Computed values

Q: What does r²SCAN give for C14 Laves phase ZrRe<sub>2</sub>?
A: The mean atomic volume is 17 Å³/atom.

When Mg2Si (Fm-3m) is measured, the volume is 21.22 Å³/atom (diffraction).
Task: estimate the r²SCAN result for Mg<sub>2</sub>Si [P-62m].
Answer: mean atomic volume 19 Å³/atom

Q: What does r²SCAN give for Tc<sub>6</sub>RuRh [P-6m2]?
A: The mean atomic volume is 14 Å³/atom.

Task: estimate the PBEsol result for LaPdSi [P-6m2].
Answer: mean atomic volume 22 Å³/atom

As measured, LiBeN (P21/c) has a volume of 8.58 Å³/atom (diffraction).
Q: What does r2SCAN+rVV10 give for LiBeN [P2<sub>1</sub>/c]?
A: The mean atomic volume is 8 Å³/atom.

Experiment gives PbHfS3 (Pnma) a volume of 23.40 Å³/atom (diffraction).
Task: estimate the r2SCAN+rVV10 result for PbHfS3 [R3c].
Answer: mean atomic volume 24 Å³/atom

Task: estimate the r2SCAN+rVV10 result for Cs3(NO3)I2 [P321].
Answer: mean atomic volume 32 Å³/atom

Task: estimate the r2SCAN+rVV10 result for Hg<sub>5</sub>O [P-3m1].
Answer: mean atomic volume 20 Å³/atom

Task: estimate the r2SCAN+rVV10 result for CsBr<sub>4</sub>Cl [P2<sub>1</sub>/m].
Answer: mean atomic volume 35 Å³/atom

Q: What does r²SCAN give for LiYCu<sub>2</sub>O<sub>4</sub> [P4/mmm]?
A: The mean atomic volume is 11 Å³/atom.

Task: estimate the r²SCAN result for Sn<sub>2</sub>O<sub>3</sub> [R3m].
Answer: mean atomic volume 14 Å³/atom

Q: What does r²SCAN give for LaTiNbO6 [Cm]?
A: The mean atomic volume is 14 Å³/atom.

Q: What does r²SCAN give for Na<sub>2</sub>PdC<sub>2</sub> [P-3m1]?
A: The mean atomic volume is 18 Å³/atom.

Q: What does PBE give for YThH6 [Pm-3]?
A: The mean atomic volume is 10 Å³/atom.

Q: What does r²SCAN give for CaOs<sub>2</sub>As<sub>2</sub> [I4/mmm]?
A: The mean atomic volume is 18 Å³/atom.

Task: estimate the PBEsol result for Zr<sub>6</sub>PdPb<sub>2</sub> [P-62m].
Answer: mean atomic volume 22 Å³/atom